DFT results

Task: estimate the PBE+D3(BJ) result for WMoS4 (space group P-6m2, #187).
Answer: volume 17 Å^3/atom

Q: What does MACE-MPA-0 (machine-learned potential) give for Bi2AlRuO6 (space group R3, #146) (periodic 1/1 multilayer)?
A: The compression modulus is 107 GPa.

Q: What does PBEsol give for AlGaAs2 (space group P3m1) (1 + 1 superlattice)?
A: The electron effective mass is 0.07 m0.

Task: estimate the PBE result for BST50 (space group P4mm, #99) (periodic 2/2 multilayer).
Answer: volume 13 Å^3/atom

Q: What does MACE-MPA-0 (machine-learned potential) give for MgScAu6 (space group P-6m2) (1 + 1 superlattice)?
A: The E_form is -0.5 eV/atom.

Task: estimate the PBE+D3 result for a two-dimensional (2D) nanosheet of InGaSe2 (180°-twisted bilayer, Se-on-In stacking) (remark: doubtful).
Answer: VBM depth below vacuum 5.7 eV

Q: What does BLYP+D3(BJ) give for SnGeO4 (space group P-421m, #113) (remark: doubtful: it includes the strain energy of another functional's geometry)?
A: The E_form is -1.6 eV/atom.

In experiments on CsCl (Pm-3m), the static permittivity is 7.2 (infrared reflectivity oscillator fit).
Task: estimate the PBEsol result for rock-salt CsCl (space group Fm-3m).
Answer: static εr 6

Q: What does r2SCAN+rVV10+SOC give for a two-dimensional (2D) nanosheet of tungsten disulfide (bilayer, 0° twist, S atop S)?
A: The calculated energy gap is 1.6 eV.

Q: What does LDA give for PdPtAu2 (space group P-6m2, #187) (periodic 2/2 multilayer)?
A: The volume is 16 Å^3/atom.

Measurements on Fe0.5Ni0.5 (alloy, Fm-3m) find a saturation moment per atom of 1.69 μB (experimental value quoted from Swartzendruber et al.).
Task: estimate the PW91 result for tetrataenite (NiFe).
Answer: magnetization M 1.7 Bohr magnetons per atom

Task: estimate the MACE-MPA-0 (machine-learned potential) result for CuAgGa2O4 (space group P3m1, #156) (periodic 2/2 multilayer).
Answer: volume 13 Å^3/atom

Q: What does SevenNet-l3i5 (machine-learned potential) give for Sn2TeSe (space group P4/mmm)?
A: The volume is 30 Å^3/atom.

Task: estimate the PBE+D3(BJ) result for a two-dimensional (2D) nanosheet of tin diselenide (parallel-stacked bilayer, Se on top of Sn).
Answer: VBM depth below vacuum 5.9 eV

Q: What does PBE give for SiGe (space group Pmma, #51) (periodic 4/4 multilayer)?
A: The theoretical density is 3.806 g/cm^3, the average nearest-neighbor distance is 2.416 angstrom, the cell parameter a is 3.963 angstrom, the b lattice parameter is 3.960 angstrom, the c lattice constant is 11.20 angstrom and the mean Si–neighbor distance (4 nearest neighbors) is 2.399 angstrom.

Q: What does PBEsol+D3(BJ) give for AlGaN2 (space group P-4m2, #115) (periodic 3/3 multilayer)?
A: The hole effective mass (harmonic mean over directions) is 0.628 m0.